DFT results

We ran PBEsol on CrMn2Ni (P4/mmm, tetragonal) (uniaxial strain ∥ [100]: +1.5%) (remark: doubtful) and found that its volume per atom is 11.4 Å³/atom. When AsTe2 (C2/m) is calculated with PBEsol, the lowest zone-center optical phonon frequency (negative if imaginary) is 45.69 cm-1. We ran HSE06 on BeZnGe2As4 (I-4) (+4.5% shear strain between [100] and [001]) and found that its mean distance to the closest neighbouring atom is 2.329 angstrom, its distance from arsenic to the closest atom in its first coordination shell is 2.250 angstrom and its maximum first-shell As–neighbour separation r_max is 2.468 angstrom. When CaSn2Se3 (Immm, orthorhombic) (strained +2.25% in shear between [001] and [010]) is calculated with PBEsol (remark: doubtful), the average ε_∞ is 19.68 and the isotropically averaged refractive index n(λ → ∞) is 4.436. We ran r2SCAN on AlAs (biaxial ε_∥ = +0.75%, (110) plane) and found that its total energy per atom referenced to zero strain is 1.293 meV atom⁻¹ and its average of the two in-plane principal stresses (tension taken as positive) is 1.198 GPa. When M'-YTaO4 (strained +4.5% in shear between [010] and [100]) is calculated with PBEsol, the calculated electronic band gap is 4.04 eV. In the lab, YTaO4 (P2/c) shows an optical gap of 5.1 eV (at an unstated temperature, from absorption and luminescence, on a powder). We ran BEEF-vdW on HgPb2Sn3Te6 (C2/m, monoclinic) and found that its calculated electronic band gap is 0.00 eV. When AgCuSc2S4 (I-42m, tetragonal) is calculated with PBEsol, the c33 is 74.67 GPa, the c44 is 10.39 GPa, the maximum phonon frequency at Γ (simulation cell) is 348.0 cm-1, the Voigt-Reuss-Hill Poisson ratio ν_VRH is 0.434, the polycrystalline P-wave velocity is 4.782 km s⁻¹ and the transverse sound velocity v_t of the polycrystalline aggregate is 1.637 km s⁻¹.